First-principles data

CaAl2PbSi (#156), (11-20) surface plane, 6.5 Å thick film
functional: PBE+D3(BJ)
remark: doubtful: it includes the strain energy of another functional's geometry
E_surf: 0.84 J m-2

PtIrGeSi (#31), (100) surface plane, 7.2 Å thick film
functional: PBE
remark: doubtful: it includes the strain energy of another functional's geometry
E_surf: 1.68 J m-2

Si3H (#164)
functional: HSE06@PBE
remark: doubtful: the k-points may have missed a band edge, or a crossing of bands
calculated VBM–CBM gap: 1.49 eV

BaSrRu2O6 (#38)
functional: PBE
length of lattice vector a: 7.531 Å
unit-cell edge length b: 3.278 Å
lattice parameter c: 10.47 Å

Ta2O5 (#65), (010) surface plane, 13.0 Å thick film
functional: GLLB-SC
calculated VBM–CBM gap: 2.92 eV
experiment: bulk Ta2O5 (phase not stated): band gap 4.0 eV (approximate)

TaMoS4 (#187), nitrogen-on-sulfur substitution (next to 3 Mo), site fraction 1/16
functional: PBE+D3(BJ)
length of lattice vector a: 3.215 Å
lattice parameter c: 12.00 Å
doped-site bond distance d_avg, averaged over the 3 nearest neighbours: 2.011 Å
relative variation of the volume per atom: -0.849 %

B2NP (#160), (11-20) surface plane, 8.7 Å thick film
functional: LAK
electron affinity: 4.31 eV

CuAl3 (#166)
functional: PBEsol
remark: doubtful
Fermi-surface average of v_F: 10.18 10⁵ m/s

eta2-AlCu (C2/m), Si substituting for Al (next to 5 Al and 6 Cu), 1 in 15
functional: PBE
substitution energy: 0.80 eV

TiMoS2Se2 (#187), antimony-on-titanium substitution, site fraction 1/4
functional: PBE+D3(BJ)
substitution energy: 4.23 eV

InGe2NbO8 (#119)
functional: PBEsol
formation energy from the elements: -1.92 eV per atom

InBr (#63)
functional: vdW-DF2
average volume per atom: 39.6 A^3/atom
experiment: volume 32.67 Å³/atom (diffraction)

1T-TaSe2 (#164), 2D sheet, 3L
functional: rev-vdW-DF2
calculated VBM–CBM gap: 0.00 eV
experiment: bulk TaSe2 (P63/mmc): band gap 0 eV (a metal, no gap)

β-Ga2O3, (100) surface plane, 12.1 Å thick film
functional: PBE
ionisation energy: 7.02 eV

NaScHgCd (P4mm)
functional: PBEsol
remark: without LO-TO splitting
highest phonon wavenumber at q = 0 (without LO–TO splitting): 176 1/cm

GeSb2Se2Te2 (R-3m), As substituting for Se, 1 in 8
functional: PBEsol
substitution energy: 0.67 eV

diamond-cubic Ge (Fd-3m)
functional: PBEsol
bulk modulus B: 67 GPa
experiment: bulk modulus 77 GPa (diamond cubic)

ScInN2 (#166), (10-10) surface plane, 4.7 Å thick film
functional: PBEsol
mean nearest-neighbour distance: 2.097 Å
height difference between the highest and lowest nuclei in the film: 4.905 Å
shortest interatomic distance: 1.986 Å

Li, (11-20)-oriented slab, thickness ≈ 8 Å
functional: LDA
work function φ: 3.02 eV

defect chalcopyrite HgGa2Te4 (I-4), Zn substituting for Ga (site 1 of 2), 1 in 10
functional: PET-MAD-S 1.6 (machine-learned potential)
substitution energy: 0.28 eV

Hf4CN3 (Cmmm), B substituting for N (site 1 of 2), 16.7% B
functional: LDA
electronic DOS in a window of about ±0.4 eV centered on the Fermi energy: 0.230 states/eV per atom

W4S7Se (#156), chlorine-on-sulfur substitution (site 1 of 7), site fraction 1/28
functional: PBE+D3(BJ)
remark: doubtful
net spin magnetization integrated over the cell: 0.240 μB
maximum spin magnetic moment on a single atom: 0.037 μB

anti-Ruddlesden–Popper Ca4As2O, (100) surface plane, 6.7 Å thick film
functional: PET-MAD-S 1.6 (machine-learned potential)
E_surf: 1.12 J m-2

TiGeO4 (#109)
functional: LAK
remark: doubtful: it includes the strain energy of another functional's geometry
excess enthalpy over a mechanical mixture of P42/mnm GeO2 and P42/mnm TiO2: 40.02 meV atom⁻¹